[PET-OMat-S (machine-learned potential)] 2H-Ge: shear modulus (Hill average) = 40.58 GPa, Young's modulus (Hill average) = 96.60 GPa, elastic constant C11 = 110.1 GPa, elastic constant C12 = 30.63 GPa, elastic constant C13 = 13.57 GPa, elastic constant C33 = 132.0 GPa [measured: Ge (Fd-3m): shear modulus 54.5 GPa (isotropic aggregate from single-crystal elastic data), Young's modulus 132 GPa]
[MACE-MPA-0 (machine-learned potential)] W2MoN3 (tungsten molybdenum nitride) (R32), R32 atomic arrangement with 58% mixed pairs: shear modulus (Hill average) = 215.5 GPa, Young's modulus (Hill average) = 559.1 GPa, elastic constant C11 = 726.7 GPa, elastic constant C12 = 357.8 GPa, elastic constant C13 = 252.4 GPa, elastic constant C33 = 975.0 GPa
[GFN1-xTB (tight binding)] zinc-blende InAs: shear modulus (Hill average) = 13.86 GPa, Young's modulus (Hill average) = 38.19 GPa, elastic constant C11 = 63.33 GPa, elastic constant C12 = 46.30 GPa, elastic constant C44 = 19.21 GPa, Poisson's ratio (Hill average) = 0.378 [measured: shear modulus 30.5 GPa (isotropic average), Young's modulus 74 GPa, C11 83.3 GPa (cubic ZnS structure), C12 46.4 GPa (cubic), C44 39.6 GPa, Poisson's ratio 0.3]
[DFT-PBE] LaZnPO (P4/nmm): shear modulus (Hill average) = 39.81 GPa, Young's modulus (Hill average) = 101.1 GPa, elastic constant C11 = 166.9 GPa, elastic constant C12 = 37.59 GPa, elastic constant C13 = 41.74 GPa